{"formula": "ordered Zn₀.₂₅Cd₀.₇₅Se", "sg": "I-42m", "case": "2D slab, 3 layers", "xc": "PBE+D3(BJ)", "mean distance to the nearest neighbour [Å]": 2.622, "height between the outermost atoms [Å]": 12.59, "mean spacing of the layers [Å]": 4.790}
{"formula": "Nowotny–Juza lithium zinc phosphide", "case": "neutral Li vacancy defect, 24-atom cell", "xc": "DFT-LDA", "calculated widest gap near the Fermi level [eV]": 1.146, "calculated gap between filled and empty levels [eV]": 0.000, "observed": "undoped LiZnP (F-43m): band gap = 2.04 eV (optical measurement at room temperature)"}
{"formula": "AsNbSi", "sg": "P4/nmm", "xc": "DFT-LDA", "density of states within about 0.2 eV of the Fermi level [states/eV per atom]": 0.201}
{"formula": "Cd₃SSe₂TeZn", "sg": "Pm", "xc": "PET-MAD-S 1.6 (machine-learned potential)", "transverse speed of sound in a polycrystal [km/s]": 1.830, "elastic Debye temperature [K]": 202.1}
{"formula": "ordered Ge₀.₅Si₀.₅C", "sg": "P3m1", "case": "neutral Ge antisite on the C site (next to 4 Si), 32-atom cell, from the pure elements", "xc": "r2SCAN meta-GGA", "remark": "doubtful: it includes the strain energy of another functional's geometry", "formation energy [eV]": 4.77}
{"formula": "monoclinic dicopper tin trisulfide", "xc": "PET-OMAD-S (machine-learned potential)", "formation energy [eV/atom]": -0.37, "observed": "formation enthalpy = -264 kJ/mol (from its formation enthalpy from sulphides)"}
{"formula": "As₂Se₃ (arsenic selenide)", "sg": "R-3m", "case": "2D slab, 2 layers", "xc": "DFT-LDA", "cleavage energy [J/m2]": 0.27}
{"formula": "NaBiF₄ (sodium bismuth fluoride)", "sg": "R-3m", "xc": "PBE0@PBE", "calculated band gap [eV]": 6.74}
{"formula": "Sc3InN4", "sg": "Cmmm", "case": "Ge substituting for N (next to 2 In and 4 Sc), 1 in 16", "xc": "r2SCAN meta-GGA", "remark": "doubtful: it includes the strain energy of another functional's geometry", "substitution energy [eV]": 6.66}
{"formula": "C₂CrTi", "sg": "R-3m", "xc": "DFT (PBEsol)", "volume [Å³/atom]": 8.9}
{"formula": "cesium silver indium chloride double perovskite", "sg": "Fm-3m", "xc": "PET-OMat-S+D3(BJ) (machine-learned potential)", "formation energy [eV/atom]": -1.66}
{"formula": "pyrite-type iridium diselenide", "xc": "MACE-MPA-0 (machine-learned potential)", "volume [Å³/atom]": 18.7, "observed": "IrSe2 (Pnma): volume = 19.35 Å³/atom (diffraction)"}
{"formula": "CaO₂Zn", "sg": "P3m1", "case": "substitutional Cu impurity at the Ca site (site 1 of 3), 1 in 12", "xc": "r2SCAN meta-GGA", "net spin moment of the cell [μB]": 1, "largest spin moment on one atom [μB]": 0.621}
{"formula": "TiTa3C3", "sg": "R3m", "xc": "DFT-LDA", "formation energy [eV/atom]": -0.70}
{"formula": "BaSi (barium monosilicide)", "sg": "Cmcm", "case": "(100)-oriented surface, 12.3 Å film", "xc": "BLYP", "remark": "doubtful: it includes the strain energy of another functional's geometry", "surface energy [J/m2]": 0.78}
{"formula": "zinc blende magnesium telluride", "case": "(110)-oriented surface, 6.9 Å film", "xc": "DFT (PBE)", "surface energy [J/m2]": 0.33}